Simulation summary

Task: estimate the revPBE+D3 result for cubic BAs.
Answer: highest Γ-point phonon frequency including LO-TO splitting 715 1/cm and longitudinal optical phonon frequency at the Γ point 715 1/cm
In the lab, BAs (F-43m) shows a zone-centre LO phonon of 714 cm⁻¹ (zinc blende, Raman scattering).

Task: estimate the LC-ωPBE result for CdI2-type MnI2 (structure optimized with r2SCAN+rVV10+U).
Answer: calculated bandgap energy 8.1 eV
In experiments on MnI2 (P-3m1), the band gap is 4.4 eV (film, 1 layer, scanning tunnelling microscopy and spectroscopy).

Q: What does PBE+U give for delta-MoN in P6_3mc, no. 186?
A: The calculated bandgap energy is 1.8 eV.
As measured, MoN (P63mc) has a band gap of 0 eV (hexagonal, ordered, a metal, no gap).

Q: What does optB86b-vdW give for Dy4GaSbS9 in Aea2, no. 41?
A: The a is 13.450 angstrom, the lattice parameter b is 13.737 angstrom and the lattice constant c is 13.964 angstrom.
Experimentally, it has a = 13.476, b = 13.81, c = 14.011 Å (293 K, diffraction, on the paper's own axes).

Task: estimate the MS2 result for cadmoindite (CdIn2S4).
Answer: cell volume per atom 23 Å^3/atom
In the lab, it shows a volume of 22.48 Å³/atom (diffraction).

Q: What does PBE+D3 give for chiolite (Na5Al3F14)?
A: The cell volume per atom is 12 Å^3/atom.
Experimentally, Na5Al3F14 (P4/mnc) has a volume of 11.63 Å³/atom (diffraction).

Q: What does vdW-DF-cx give for mixed-valence perovskite CsAuCl3?
A: The a is 7.353 angstrom and the lattice constant c is 10.814 angstrom.
As measured, CsAuCl3 (I4/mmm) has a = 7.495, c = 10.88 Å (tetragonal distorted perovskite, powder X-ray diffraction).

Task: estimate the HSEsol result for K4Ge(P2S6)2 in C2/c, no. 15.
Answer: formation energy per atom -0.7 eV per atom

Q: What does rev-vdW-DF2 give for SrSeO4 in P2_1/c, no. 14?
A: The cell volume per atom is 15 Å^3/atom.
Measurements on it find a volume of 14.52 Å³/atom (diffraction).

Q: What does SCAN give for rocksalt LiCl in Fm-3m, no. 225 (remark: without LO-TO splitting)?
A: The highest optical phonon frequency at Γ is 199 1/cm.
As measured, LiCl (Fm-3m) has a highest zone-centre phonon of 201 cm⁻¹ (film, far-infrared transmission).

Task: estimate the SCAN result for KSb5S8 in Pc, no. 7.
Answer: cell volume per atom 27 Å^3/atom

Task: estimate the vdW-DF-cx result for Tl2Hg3Se4 in C2/c, no. 15.
Answer: formation energy per atom -0.2 eV per atom

Q: What does DFT-PBEsol give for beta-PbO2 in P42/mnm?
A: The cell volume per atom is 14 Å^3/atom.
In experiments on PbO2 (P42/mnm), the volume is 13.88 Å³/atom (diffraction).

Task: estimate the revPBE+D3 result for RbTiO(PO4) in Pna2_1, no. 33.
Answer: calculated bandgap energy 3.1 eV
Experiment gives it an optical gap of 3.44 eV (along a, polarized transmission).

Q: What does vdW-DF-cx give for LiSrBO3 in P2_1/c, no. 14?
A: The cell volume per atom is 12 Å^3/atom.
Experiment gives LiSrBO3 (P21/c) a volume of 11.64 Å³/atom (diffraction).

Task: estimate the optB88-vdW result for pyrochlore KOs2O6.
Answer: cell volume per atom 15 Å^3/atom
Experimentally, KOs2O6 (Fd-3m) has a volume of 14.25 Å³/atom (diffraction).

Task: estimate the G₀W₀@PBE result for Cs2Hg6S7 in P4_2nm, no. 102 (geometry: r2SCAN-rVV10).
Answer: calculated Eg (direct) 1.46 eV
Experimentally, it has a band gap of 1.63 eV (tetragonal).

Q: What does B3LYP give for K2Si2O5 in Cc, no. 9 (remark: it relaxed far from the starting structure)?
A: The calculated bandgap energy is 6.3 eV.

Task: estimate the LAK result for K4Si23 in Pm-3n, no. 223.
Answer: cell volume per atom 20 Å^3/atom
In experiments on it, the volume is 20.24 Å³/atom (diffraction).

Task: estimate the MACE-MPA-0 (a learned potential that was trained on PBE), at its own relaxed structure and not DFT's result for rocksalt HfN in Fm-3m, no. 225.
Answer: cell volume per atom 12 Å^3/atom
In the lab, it shows a volume of 11.53 Å³/atom (diffraction).

Q: What does vdW-DF3-opt2 give for PtSe2 in P-3m1, no. 164 (remark: the same as without the splitting, since it is a metal in vdW-DF3-opt2)?
A: The highest Γ-point phonon frequency including LO-TO splitting is 213 1/cm.

Task: estimate the PBE0 result for rhombohedral B4C in R-3m, no. 166.
Answer: elastic modulus C33 556 GPa, elastic modulus C44 158 GPa and elastic modulus C66 206 GPa

Q: What does r²SCAN+D3 give for zincblende BP?
A: The TO phonon wavenumber at the Brillouin zone centre is 829 1/cm.
As measured, it has a zone-centre TO phonon of 799 cm⁻¹ (zincblende, 298 K, Raman scattering).

Task: estimate the r²SCANh result for Sr2Si5N8 in Pmn2_1, no. 31.
Answer: formation energy per atom -1.4 eV per atom